HSE06 predicts that lanthanum hexaboride (LaB<sub>6</sub>) in Pm-3m, no. 221 has a lattice parameter a of 4.140 Å. In experiments on it, a = 4.154 Å (cubic hexaboride, 200 K, neutron powder diffraction). PET-OMat, harmonic, on a structure that the potential relaxed and DFT didn't gives NaCl-type calcium monoselenide a zone-center TO phonon frequency of 169 cm-1. Experimentally, CaSe (Fm-3m) has a zone-centre TO phonon of 168 cm⁻¹. r²SCAN+D3 predicts that yttrium iron garnet (Y<sub>3</sub>Fe<sub>5</sub>O<sub>12</sub>) has a computed band gap of 1.50 eV. Measurements on Y3Fe5O12 (Ia-3d) find a band gap of 3.0 eV. r2SCAN gives rock-salt CrN in Fm-3m a polycrystalline elastic modulus E of 470 GPa, an orientation-averaged Poisson's ratio of 0.208, a C<sub>11</sub> of 611 GPa, a C<sub>12</sub> of 97.0 GPa, a C<sub>13</sub> of 97.0 GPa and a C<sub>33</sub> of 611 GPa. In the lab, it shows a Young's modulus of 400 GPa (298 K). In the lab, CrN (Fm-3m) shows a Poisson's ratio of 0.22 (film) and a C11 of 540 GPa (film, X-ray diffraction strain analysis of a polycrystalline coating). r²SCAN, under hydrostatic pressure predicts that ilmenite magnesium titanium trioxide has a bulk modulus B<sub>0</sub> of 177 GPa. In experiments on it, the bulk modulus is 161 GPa (single crystal, high-pressure single-crystal X-ray diffraction). HSE06 gives orthorhombic caesium lead bromide a lattice parameter a of 8.482 Å, a lattice parameter b of 11.825 Å and a c-axis length of 8.214 Å. Measurements on CsPbBr3 (Pnma) find a = 5.874 Å (perovskite, on the paper's own axes). HSEsol predicts that hübnerite (manganese tungsten oxide) (remark: the highest of several in any direction) has a zone-center LO phonon frequency of 917 cm-1. PBEsol predicts that Tl<sub>2</sub>SnS<sub>3</sub> in C2/m, no. 12 has an E<sub>f</sub> of -0.37 eV per atom. BEEF-vdW predicts that chlorargyrite (silver monochloride) has a rigidity modulus μ of the isotropic aggregate of 7.23 GPa, a polycrystalline elastic modulus E of 20.3 GPa, an orientation-averaged Poisson's ratio of 0.403, a C<sub>11</sub> of 46.5 GPa, a C<sub>12</sub> of 28.9 GPa and a C<sub>13</sub> of 28.9 GPa. Measurements on AgCl (Fm-3m) find a shear modulus of 8.1 GPa (rock salt, 300 K, Hill average of single-crystal constants, ultrasonic pulse), a Young's modulus of 20 GPa, a Poisson's ratio of 0.41 (cerargyrite), a C11 of 60.1 GPa (NaCl type, single crystal, 298 K) and a C12 of 36.2 GPa (NaCl type, single crystal, 298 K). PET-OMat, harmonic, on a structure that the potential relaxed and DFT didn't gives layered lithium cobalt dioxide in R-3m, no. 166 (remark: without LO-TO splitting) a highest Γ-point phonon frequency of 566 cm-1. Experimentally, it has a highest zone-centre phonon of 595 cm⁻¹ (rhombohedral layered, Raman spectroscopy). r²SCAN0 gives 1T-TiSe2 in P-3m1 a mean atomic volume of 23.3 Å³ per atom. In experiments on it, the volume is 21.60 Å³/atom (diffraction). vdW-DF-cx gives cubic BaZrO3 in Pm-3m a bulk modulus B<sub>0</sub> of 162 GPa. HSEsol gives monoclinic samarium sesquioxide a lattice parameter a of 14.073 Å, a lattice parameter b of 3.585 Å, a c-axis length of 8.773 Å and a crystallographic angle β of 99.83 °. In the lab, it shows a = 14.16, b = 3.621, c = 8.84 Å (powder X-ray diffraction, on the paper's own axes). B3LYP predicts that KYbSiS<sub>4</sub> in P2<sub>1</sub>, no. 4 has a mean atomic volume of 26.1 Å³ per atom. In experiments on it, the volume is 24.10 Å³/atom (298 K, diffraction). PBEsol gives Li2WO4 in R-3 a lattice parameter a of 14.358 Å and a c-axis length of 9.570 Å. Experiment gives it a = 14.361 Å (trigonal, 300 K, powder XRD). r2SCAN gives thallous telluride (Tl<sub>2</sub>Te) in C2/c, no. 15 an E<sub>f</sub> of -0.36 eV per atom. In the lab, it shows a formation enthalpy of -80.3 kJ/mol, or -0.277 eV/atom (298 K).